Computed values

crystal & space group & system & experiment & functional & result \\
\hline
BaPbSn2O6 & P4/mmm & - & - & GGA-PBE & formation energy per atom -1.7 eV atom⁻¹ \\
AlW3 & No. 223 & - & - & GGA-PBEsol & crystal density 15.80 g/cm³; nearest-neighbor distance averaged over all atoms 2.550 Å; lattice parameter a 4.954 Å; average nearest-neighbor distance at the 14-coordinate W site 2.879 Å \\
ordered WSe0.5Te1.5 & No. 164 & - & - & rVV10 & hole conductivity effective mass (directional harmonic mean) 0.668 m_e; VRH shear modulus G 29.85 GPa; polycrystalline Young's modulus (Hill) 72.79 GPa; largest normal-mode wavenumber at the simulation cell's Brillouin-zone center 258.7 cm^-1; total energy with respect to the P3m1 configuration with 7% unlike-atom pairs 0.993 meV atom⁻¹; Poisson's ratio from the Hill-averaged bulk and shear moduli 0.219 \\
TlI & Cmcm & - & volume 38.86 Å³/atom (diffraction) & GGA-PBEsol & volume per atom 37 Å³ per atom \\
Co4NiAl5 & P4/m & -2.4% biaxial strain in the (001) plane & - & GGA-PBE & volume per atom 12 Å³ per atom \\
TiWS2Se2 & No. 187 & - & - & RPBE & D(E) averaged from about 0.2 eV below to about 0.2 eV above E_F 0.202 states/eV per atom \\
OsMg2H6 & No. 225 & -1% biaxial strain parallel to (111) & unstrained OsMg2H6 (K2PtCl6 type, Fm-3m): a = 6.683 Å (powder, X-ray and neutron diffraction) & GGA-PBEsol & lattice parameter a 6.581 Å; crystal density 5.707 g/cm³; nearest-neighbor distance averaged over all atoms 1.832 Å; min. H–1NN distance 1.694 Å; maximum distance from H to its first-shell neighbors 1.694 Å; relative change in the (111) interplanar spacing 0.560 % \\
skutterudite Ru4LaP12 & - & uniaxial [001] strain of +1% & unstrained Ru4LaP12 (filled skutterudite, Im-3): band gap 0 eV (a metal, no gap) & rev-vdW-DF2 & calculated band gap 0.0 eV \\